At the PBEsol+U level, CaInVF6 [#149] shows a largest spin moment on one atom of 1.851 μB.
At the WC level, MgCu2SiS4 [#31] shows a calculated widest gap near the Fermi level of 1.685 eV and a calculated gap between filled and empty levels of 1.685 eV. Measurements on it find a band gap of 3.2 eV (powder, UV/Vis/NIR diffuse reflectance).
According to DFT-HSE06, a (100) slab of LaFeCN [#129] (film 9.0 angstroms in thickness) has a work function of 2.70 eV.
At the DFT-PBEsol level, a neutral O vacancy (5-fold site) in Na4UO5 [I4/m] (40-atom cell, from the pure elements) shows a formation energy of 5.13 eV.
At the PBEsol+DMFT level, a (100) slab of FeCoPd2 [#139] (film 3.7 angstroms in thickness) shows a largest lasting moment of a d shell in the paramagnet of 2.918 μB and a largest instantaneous moment of a d shell of 3.004 μB.
According to HSEsol, a (010) slab of Cu2ZnSiSSe3 [#8] (film 15.4 angstroms in thickness) has a calculated smallest direct gap of 2.058 eV.
According to N12, a (110) slab of Ta3Mo2 [#139] (film 9.1 angstroms in thickness) has a work function of 4.35 eV.
At the vdW-DF-cx level, the point defect O_N (site 2 of 2) in Hf5N4 [#166] (1 in every 16 substituted) (remark: doubtful: it includes the strain energy of another functional's geometry) shows a substitution energy of -0.95 eV.
At the DFT-HSE06 level, a (001) slab of Ag3Al [#15] (film 11.7 angstroms in thickness) shows a density of states within about 0.2 eV of the Fermi level of 0.251 states/eV per atom.
At the WC level, a (110) slab of MgPb4Se5 [#12] (film 12.0 angstroms in thickness) shows an ionization potential of 4.70 eV.
At the DFT-HSE06 level, the point defect Zn_Pt in PtNi2Cu5 [#55] (1 in every 4 substituted) shows a substitution energy of -0.21 eV.
According to HISS, a sheet of Hf3TiTe8 [R-3m] (3 layers) (remark: doubtful) has a work function of 4.95 eV.
According to DFT-r2SCAN, a (100) slab of MgAg2TiS4 [#82] (film 14.1 angstroms in thickness) has a surface energy of 0.54 J/m2.
At the DFT-HSE06 level, a (010) film of LaCo2Zn5 (about 7 Å thick (on the ordered crystal's own axes), with Cd for the outermost Zn) shows a work function of 3.72 eV.
At the HSE12s level, La2IrGe3 [#191] shows a density of states within about 0.4 eV of the Fermi level of 0.349 states/eV per atom.
At the PET-MAD-S 1.6 (machine-learned potential) level, Ba2AgHg3Ga6 [P-6m2] shows a volume of 23.8 Å³/atom.
At the PBEsol+DMFT level, the point defect Ca_La (20-fold site) in LaCo4B [#191] (1 in every 6 substituted) shows a largest lasting moment of a d shell in the paramagnet of 1.263 μB and a largest instantaneous moment of a d shell of 1.738 μB.
According to EV93, the (010) surface of TiTaMo4 [Cmmm] (19.1 Å film) has a work function of 3.41 eV.
At the rVV10 level, the point defect As_P in LaH6P3O12 [#143] (1 in every 9 substituted) (remark: doubtful: it includes the strain energy of another functional's geometry) shows a substitution energy of 4.05 eV.
According to r2SCAN+rVV10, the point defect V_Pd× (site 1 of 4) in Pd9Cu2Zn [#123] (relative to the pure elements, supercell of 48 atoms) has a formation energy of 1.23 eV.
According to DFT-r2SCAN, the point defect Cu_Fe in hcp Fe (1 in every 36 substituted) has a density of states within about 0.4 eV of the Fermi level of 0.978 states/eV per atom, a spin polarisation near the Fermi level of -70.96 % and a largest spin moment on one atom of 2.618 μB.
At the DFT-PBEsol level, a (11-20) slab of AuCoO2 [#166] (film 4.3 angstroms in thickness) (remark: doubtful) shows a surface energy of 1.45 J/m2.
At the GAM level, a (100) slab of SrB2C2 [#140] (film 10.8 angstroms in thickness) shows a surface energy of 1.46 J/m2.
According to DFT-PBEsol, a (10-10) slab of Mg2Ga [#189] (film 4.7 angstroms in thickness) has a surface energy of 0.80 J/m2.
According to DFT-r2SCAN, BaSrNi2Pb6 [Amm2] has a bulk modulus of 52 GPa.
At the DFT-PBEsol level, CoAgAl2 [#225] shows a density of states within about 0.2 eV of the Fermi level of 0.568 states/eV per atom, a mean Fermi velocity of 5.301 10⁵ m/s, a shear modulus (Hill average) of 46.95 GPa, a Young's modulus (Hill average) of 127.4 GPa, an elastic constant C11 of 175.3 GPa and an elastic constant C12 of 134.8 GPa.
At the DFT-HSE06 level, Ir8Co [#139] shows a density of states within about 0.2 eV of the Fermi level of 0.729 states/eV per atom.
According to DFT-PBEsol, the point defect Fe_Ni in Y2Ni2Ga [#71] (1 in every 12 substituted) has a density of states within about 0.4 eV of the Fermi level of 0.802 states/eV per atom, a spin polarisation near the Fermi level of -3.25 % and a largest spin moment on one atom of 1.245 μB.
According to PBEsol+D3, Hg3CdSeSTe2 [Pm] (remark: doubtful: it includes the strain energy of another functional's geometry) has an energy of mixing from Hg3CdSe2Te2 and Hg3CdS2Te2 in the R3m structure of -0.453 meV/atom.
According to r2SCAN+D3(BJ), a (11-20) slab of hexagonal VSi2 (film 9.8 angstroms in thickness) has a density of states within about 0.2 eV of the Fermi level of 0.608 states/eV per atom.
According to rev-vdW-DF2, an ultrathin sheet of brucite-type H2CoO2 (1-layer-thick film) has a density of states within about 0.2 eV of the Fermi level of 0.857 states/eV per atom, a spin polarisation near the Fermi level of -99.54 % and a largest spin moment on one atom of 2.606 μB.
At the r2SCAN+D3(BJ) level, Sc3MgO [Pm-3m] shows a volume of 17.7 Å³/atom.